Simulation summary

Within PBE0@PBE, a (100) slab of tetragonal BaZrO3 (I4/mcm) (t_film = 9.0 Å) is found to have a calculated smallest direct gap of 6.122 eV. In the lab, bulk BaZrO3 (cubic perovskite, Pm-3m) shows a smallest direct gap of 4.89 eV (UV-visible transmittance).

A thin film exposing the (11-20) face of B2NP (roughly 7 angstroms thick, using the ordered phase's crystallographic axes, outermost phosphorus atoms replaced by arsenic) was studied in HSE06@PBE, where its calculated smallest direct gap equals 1.797 eV.

Within HSE06@PBE, a (001) slab of tetragonal MgC2 (I4/mmm) (t_film = 14.1 Å) is found to have a calculated smallest direct gap of 3.660 eV.

Within PBEsol, hexagonal GaN is found to have a calculated smallest direct gap of 1.895 eV. Experimentally, it has a band gap of 3.4 eV (hexagonal).

A sheet of Bi2Te3 (R-3m) (3 layers) was studied in PBE+D3(BJ), where its calculated smallest direct gap equals 0.472 eV. In experiments on bulk Bi2Te3 (R-3m), the smallest direct gap is 0.18 eV.

A (11-20) slab of trigonal LiAlS2 (P3m1) (t_film = 7.5 Å) was studied in HSE06@PBE, where its calculated smallest direct gap equals 3.850 eV.

Within HSE06@PBE, a free-standing 2D crystal of trigonal MoSeTe (P3m1) (1-layer) is found to have a calculated smallest direct gap of 1.898 eV.

A (010) slab of monoclinic ordered In0.5Ga0.5N (Cm) (t_film = 5.0 Å) was studied in PBE0@PBE, where its calculated smallest direct gap equals 2.360 eV. Experimentally, In0.5Ga0.5N (alloy, wurtzite, P63mc) has a band gap of 1.75 eV (film, 295 K, optical absorption).

Within r2SCAN, a (11-20) slab of rhombohedral InGaAsBi (R3m) (t_film = 8.8 Å) is found to have a calculated smallest direct gap of 0.828 eV.

Within LAK, a sheet of GeSSe (P3m1) (1 layer) is found to have a calculated smallest direct gap of 1.213 eV.

Within HSEsol, orthorhombic GaAlO3 (Pmn21) is found to have a calculated smallest direct gap of 4.237 eV. In experiments on GaAlO3 (alloy, R-3c), the band gap is 6.45 eV (film, XPS energy-loss onset).

A (110) slab of fluorite CdF2 (t_film = 11.2 Å) was studied in WC, where its calculated smallest direct gap equals 3.265 eV. Experimentally, bulk CdF2 (Fm-3m) has a smallest direct gap of 8.7 eV.